DFT results

HSE06 predicts that the (110) tetragonal Ta2NbWC4 surface in P4mm, tetragonal (4.4 Å film) has a calculated E_g of 0.0 eV.
HSEsol gives tetragonal Sr2ScO3Cl in P4/nmm, tetragonal a calculated E_g of 5.3 eV.
HSE06 gives tetragonal Zr4PtGa in I422, tetragonal a calculated E_g of 0.0 eV.
BLYP gives the (100) surface of La4Cu2O in I4/mmm (9.8 Å film) a calculated E_g of 0.0 eV.
r2SCAN+rVV10 predicts that cubic NbNiSn in F-43m, cubic has a calculated E_g of 0.0 eV.
HSEsol predicts that the (110) surface of ScCuSSe in C2/m (10.7 Å film) has a calculated E_g of 2.2 eV.
HISS predicts that Ag2CrGaF8 in Cmmm has a calculated E_g of 5.1 eV.
HSE06 predicts that the (110) surface of MgHf2Zr in P4mm (10.9 Å film) has a calculated E_g of 0.0 eV.
HISS gives the (001) surface of YGaF6 in Fm-3m (16.2 Å film) a calculated E_g of 8.5 eV.
r2SCAN predicts that La2Yb2Se5S in Cm (remark: 4f levels left out) has a calculated E_g of 0.9 eV.
HSE06 predicts that the (001) tetragonal Ti4MoC4 surface in I4/m, tetragonal (6.5 Å film) has a calculated E_g of 0.0 eV.
HSE06 predicts that the (010) surface of Y6ZnSe5 in C2/m (12.1 Å film) has a calculated E_g of 0.0 eV.
HSE06 gives the (110) tetragonal La4AgIn surface in P4/mmm, tetragonal (8.3 Å film) a calculated E_g of 0.0 eV.
PBEsol predicts that the (10-10) hexagonal HfIrGe surface in P6_3mc, hexagonal (11.0 Å film) has a calculated E_g of 0.0 eV. In experiments on bulk HfIrGe (Pnma), the band gap is 0 eV (a metal, no gap).
HSE06 gives the (110) monoclinic MoNiB2 surface in P2_1/m, monoclinic (11.6 Å film) a calculated E_g of 0.0 eV.
vdW-DF-cx predicts that hexagonal NbRuGe in P-6m2, hexagonal has a calculated E_g of 0.0 eV.
r2SCAN gives the (101) tetragonal TiTa4Nb5 surface in P4/mmm, tetragonal (9.6 Å film) a calculated E_g of 0.0 eV.
r2SCAN gives monoclinic ordered CdTe0.5S0.25Se0.25 in Cm, monoclinic a calculated E_g of 0.9 eV.
HSE06 predicts that the (100) tetragonal Mg4AgCu surface in I422, tetragonal (13.0 Å film) has a calculated E_g of 0.0 eV.
r2SCAN gives the (101) tetragonal Ru4CuAl5 surface in P4/mmm, tetragonal (11.8 Å film) a calculated E_g of 0.0 eV.
MGGAC gives the (11-20) trigonal MgCuS2 surface in P3m1, trigonal (7.6 Å film) a calculated E_g of 0.0 eV.
r2SCAN gives the (110) tetragonal Ti5S4 surface in I4/m, tetragonal (19.7 Å film) a calculated E_g of 0.0 eV.
BEEF-vdW gives a (100)-cut slab of SrS3 (about 13 Å thick, with Se for the outermost S) a calculated E_g of 1.4 eV.
r2SCAN gives the (11-20) surface of SrMgIrO6 in P312 (5.2 Å film) a calculated E_g of 0.0 eV.
HSE12s predicts that the (010) monoclinic Ba2SrAl2As4 surface in C2/m, monoclinic (4.2 Å film) has a calculated E_g of 1.8 eV.
HISS gives the (110) orthorhombic ordered Hf1.5Zr0.5Co surface in Pmc2_1, orthorhombic (11.4 Å film) a calculated E_g of 0.0 eV.
LAK predicts that tetragonal Ta3W2Mo in P4/mmm, tetragonal has a calculated E_g of 0.0 eV.
HSE06 gives monoclinic K2Cd2F2Br3Cl in Pm, monoclinic a calculated E_g of 4.5 eV.
PBEsol predicts that the (100) surface of Cs2MoOF5 in I4mm (9.7 Å film) has a calculated E_g of 0.8 eV.
r2SCAN+rVV10 predicts that the (11-20) rhombohedral Sc4NiCu2Ga surface in R-3m, rhombohedral (11.4 Å film) has a calculated E_g of 0.0 eV.
HSE06 predicts that tetragonal LaZnPO in P4/nmm, tetragonal has a calculated E_g of 1.5 eV. In experiments on it, the band gap is 1.5 eV (approximate).
r2SCAN predicts that a (110) film of ScIrGa2 (about 8 Å thick (on the ordered crystal's own axes), with Hf for the outermost Sc) has a calculated E_g of 0.0 eV.